At the WC level, ordered In0.5Al0.5P (P-4m2) shows a theoretical energy gap of 1.32 eV. Experimentally, In0.5Al0.5P (alloy, F-43m) has a smallest direct gap of 2.69 eV (film, 5 K).

At the HSE06@PBE level, ordered Ga0.25Al0.75P0.5As0.5 (Pm) (uniaxial [001] strain of +2.4%) shows a theoretical energy gap of 1.85 eV.

At the PBE0@PBE level, TlTaS3 (Pnma) (+2.25% uniaxial strain along [100]) shows a theoretical energy gap of 1.98 eV. In experiments on unstrained TlTaS3 (chain structure of edge-sharing double octahedra, Pnma), the band gap is 0.78 eV (powder, optical measurement).

According to revPBE, BaBF4I (F-43m) has a theoretical energy gap of 4.87 eV.

At the PBEsol+D3(BJ) level, a sheet of Sb2Te3 (+6% biaxial strain in its plane) (remark: doubtful: the gap is so narrow that the bands may be crossed or inverted) shows a theoretical energy gap of 0.11 eV.

According to DFT-PBEsol, NiAlF5 (C2/m) (biaxial ε∥ = +0.8%, (001) plane) has a theoretical energy gap of 0.92 eV.

At the PBE0@PBE level, ordered Ge0.25Si0.75O2 (Immm) shows a theoretical energy gap of 6.67 eV.

According to AM05, VRuN (I-4m2) has a theoretical energy gap of 0.00 eV.

At the GW (G0W0 from PBE) level, caesium bromide (CsBr) (Fm-3m) (with the lattice vectors of CsCl) shows a theoretical energy gap of 6.93 eV. When unstrained CsBr (Pm-3m) is measured, the band gap is 7.3 eV.

At the DFT-HSE06 level, rhombohedral BiAlO3 shows a theoretical energy gap of 3.97 eV.

According to LAK, CdSbBiS (P4/nmm) (P = 3 GPa) has a theoretical energy gap of 0.00 eV.

At the PW91 level, Zr4Al3 (P6/mmm) (biaxial ε∥ = -2.4%, (0001) plane) shows a theoretical energy gap of 0.00 eV. Experiment gives unstrained Zr4Al3 (P6/mmm) a band gap of 0 eV (metallic, no gap).